First-principles data

tetragonal Fe2NiB (space group I-4), -0.5% uniaxial strain along [001]; DFT (PBEsol); volume 9.1 Å³ per atom
orthorhombic Rb2ZnPo2 (space group Ibam); N12; electron effective mass 0.14 electron masses
hexagonal NaNbS2 (space group P-6m2); MVS; computed smallest direct gap 1.657 eV
Be4Zn2Se5Te (space group P3m1); PET-OMat-S (machine-learned potential); shear modulus (Hill average) 37.59 GPa; Young's modulus (Hill average) 93.78 GPa; elastic constant C11 110.8 GPa; elastic constant C12 37.18 GPa; elastic constant C13 29.28 GPa; elastic constant C33 145.6 GPa
cubic Ba6MgPbO2 (space group Fm-3m), +2% biaxial strain in the (001) plane; PET-MAD-S 1.6 (machine-learned potential); volume 34.4 Å³ per atom
monoclinic VPtSe3Te (space group Pm); HSE06+D3(BJ); largest spin moment on one atom 1.380 μB
tetragonal MoRh (space group P4/mmm), -2.4% biaxial strain in the (001) plane; OFR2; computed band gap 0.00 eV; vs lab value: unstrained MoRh (phase not stated): band gap = 0 eV (a metal, no gap)
AlB2N3 (space group Cm); r2SCAN+rVV10; lattice constant a 12.99 Å; lattice constant b 2.627 Å; lattice constant c 7.397 Å; density 2.752 g/cm³; mean distance to the nearest neighbour 1.505 Å; β of the conventional cell 119.9 °
tetragonal Ca7Bi3O2 (space group I4/mmm); DFT (PBEsol); formation energy -1.60 eV per atom
tetragonal LaNiGeN (space group P4/nmm); DFT (PBEsol); density of states within about 0.2 eV of the Fermi level 0.502 states/eV per atom
triclinic Mn3As2O8 (space group P-1); PBEsol+DMFT (remark: not the ground state); largest lasting moment of a d shell in the paramagnet 4.864 μB; largest instantaneous moment of a d shell 4.877 μB
tetragonal CeIrAl4Ga2 (space group P4/mmm), at 3 GPa; hybrid DFT (HSE06); computed band gap 0.00 eV
trigonal Ru3NiGa2 (space group P-3m1); DFT (PBEsol); formation energy -0.13 eV per atom
tetragonal CaZn2O3 (space group I-4m2); AM05; electron effective mass 0.27 electron masses
hexagonal MoSe2 (space group P-6m2); revTPSS; electron effective mass 0.66 electron masses; vs lab value: MoSe2 (1H monolayer, P63/mmc): electron mass = 0.8 m_e (monolayer, temperature dependence of Shubnikov-de Haas oscillation amplitude)
tetragonal LaGeO2Br (space group I4mm); DFT (PBEsol); electron effective mass 0.57 electron masses
tetragonal CdCuZn2Se4 (space group I-42m); DFT (LDA); density of states within about 0.2 eV of the Fermi level 0.540 states/eV per atom
tetragonal InB4PSb4 (space group I-4); mBJ; hole mass (harmonic mean over directions) 0.278 m_e
orthorhombic Mg6Pd2AlGa (space group Pmm2), +1% uniaxial strain along [010]; DFT (LDA); density of states within about 0.2 eV of the Fermi level 0.359 states/eV per atom
monoclinic MnNi2 (space group P21/m), +3% uniaxial strain along [100]; DFT (r2SCAN) (remark: doubtful: the cells may be in different spin or electronic states, so their differences needn't come from the stated change); density of states within about 0.4 eV of the Fermi level 1.014 states/eV per atom; spin polarisation near the Fermi level -13.36 %; largest spin moment on one atom 3.682 μB
tetragonal RuCo6Ni (space group P4/mmm); DFT (PBEsol); bulk modulus 245 GPa
monoclinic As4Se2S3 (space group C2/c), -3.6% uniaxial strain along [100], other dimensions held; r2SCAN+D3(BJ) (remark: doubtful); extinction coefficient at 589 nm 0.928
IrSn (space group R-3m); DFT (PBEsol); volume 17.5 Å³ per atom; vs lab value: IrSn (P63/mmc): volume = 19.05 Å³/atom (diffraction)
CsCl-type PtAl; AM05+SOC (remark: without LO-TO splitting); highest zone-center phonon 234 cm⁻¹